Calculated properties

formula & space group & experiment & functional & remark & result \\
\hline
C$_{13}$H$_{10}$Br$_2$FNO & P$\bar{1}$ & - & r2SCAN+rVV10 & - & linear pressure coefficient of E$_g$ 19.4 meV/GPa; theoretical bandgap volume deformation potential α$_V$ -0.24 eV; theoretical a$_V$ (lowest direct gap) -0.39 eV; inverse volume compressibility 12.1 GPa \\
wurtzite LaN & - & LaN (rocksalt (B1), Fm-3m): bulk modulus 135 GPa (powder, 300 K, high-pressure XRD) & r2SCAN & - & linear pressure coefficient of E$_g$ -3.6 meV/GPa; theoretical bandgap volume deformation potential α$_V$ 0.30 eV; theoretical a$_V$ (lowest direct gap) 5.77 eV; inverse volume compressibility 81.8 GPa \\
RbMgBO3 & P213 & - & r2SCAN & - & linear pressure coefficient of E$_g$ 85.8 meV/GPa; theoretical bandgap volume deformation potential α$_V$ -5.31 eV; theoretical a$_V$ (lowest direct gap) -5.46 eV; inverse volume compressibility 61.9 GPa \\
VHoO$_4$ & I4$_1$/amd & bulk modulus 143 GPa (powder, high-pressure X-ray diffraction in argon) & r2SCAN & 4f levels left out & linear pressure coefficient of E$_g$ 7.3 meV/GPa; theoretical bandgap volume deformation potential α$_V$ -1.07 eV; theoretical a$_V$ (lowest direct gap) -1.07 eV; inverse volume compressibility 146 GPa \\
C30H22 & P-1 & - & r2SCAN+rVV10 & - & linear pressure coefficient of E$_g$ -98.3 meV/GPa; theoretical bandgap volume deformation potential α$_V$ 1.00 eV; theoretical a$_V$ (lowest direct gap) 0.95 eV; inverse volume compressibility 10.2 GPa \\
Ag$_5$LaBa$_2$S$_6$ & C2/m & - & r2SCAN & - & linear pressure coefficient of E$_g$ -39.8 meV/GPa; theoretical bandgap volume deformation potential α$_V$ 2.13 eV; inverse volume compressibility 53.4 GPa \\
C12H30O24Sm2 & P-1 & - & r2SCAN+rVV10 & 4f levels left out & linear pressure coefficient of E$_g$ 31.6 meV/GPa; theoretical bandgap volume deformation potential α$_V$ -0.63 eV; theoretical a$_V$ (lowest direct gap) -0.64 eV; inverse volume compressibility 20.0 GPa \\
YGe$_2$NbO$_8$ & I$\bar{4}$m2 & - & r2SCAN & - & linear pressure coefficient of E$_g$ 26.9 meV/GPa; theoretical bandgap volume deformation potential α$_V$ -5.25 eV; theoretical a$_V$ (lowest direct gap) -5.92 eV; inverse volume compressibility 195 GPa \\